{"compound": "Au1 Ce4 In2 Pt3", "space_group": "Amm2, no. 38", "method": "PET-OMat-S (machine-learned potential)", "polycrystalline shear modulus in the Voigt-Reuss-Hill approximation [GPa]": 32.78, "isotropic Young's modulus in the Voigt–Reuss–Hill (VRH) scheme [GPa]": 87.39, "isotropic Poisson ratio (VRH)": 0.333, "polycrystalline longitudinal elastic wave velocity v_l [km s⁻¹]": 3.449, "transverse acoustic velocity v_T in polycrystalline form [km s⁻¹]": 1.726, "Θ_D (elastic) [K]": 200.6}
{"compound": "PbV2O6", "space_group": "Pmma", "system": "on the lattice of PbNb2O6", "measured": "unstrained PbV2O6 (Pnma): band gap 2.6 eV", "method": "HSE06", "calculated direct band gap [eV]": 1.056}
{"compound": "Co3 Ni2 Ru5", "space_group": "Amm2, no. 38", "system": "ordered Amm2 structure with 50% unlike-atom pairs", "method": "PBEsol", "mean atomic volume [Å3/atom]": 11.8}
{"compound": "K2GaH5", "space_group": "P4/mmm", "method": "r2SCAN", "hole effective mass (harmonic mean over directions) [m0]": 0.740, "polycrystalline shear modulus in the Voigt-Reuss-Hill approximation [GPa]": 15.44, "isotropic Young's modulus in the Voigt–Reuss–Hill (VRH) scheme [GPa]": 37.54, "elastic stiffness constant C11 [GPa]": 45.29, "elastic stiffness constant C12 [GPa]": 0.44}
{"compound": "Pb2H7NS", "space_group": "Cc", "method": "rVV10", "mean atomic volume [Å3/atom]": 15.0}
{"compound": "Co1 Ni7", "space_group": "Fm-3m, no. 225", "system": "-0.5% isotropic strain within the (001) plane", "method": "LDA", "D(E) averaged from about 0.2 eV below to about 0.2 eV above E_F [states/eV per atom]": 1.522, "spin polarization ratio near the Fermi energy [%]": -79.61, "max. atomic spin moment m_s [μ_B]": 1.599, "strain energy [meV per atom]": 0.507, "average in-plane stress (tensile positive) [GPa]": -1.698}
{"compound": "Ir2 Pt7", "space_group": "P-31m, no. 162", "method": "r2SCAN", "mass density [g/cc]": 21.47, "average nearest-neighbour interatomic distance [Å]": 2.751, "length of lattice vector a [Å]": 4.804, "c-axis lattice parameter [Å]": 6.772, "Ir-site bond length averaged over the 12 nearest neighbours [Å]": 2.762}
{"compound": "Pt1 Zn8", "space_group": "I4/mmm, no. 139", "system": "under biaxial strain of +2% in the (001) plane, other dimensions fixed", "method": "MACE-MPA-0 (machine-learned potential)", "strain energy [meV per atom]": 6.511, "average in-plane stress (tensile positive) [GPa]": 3.408}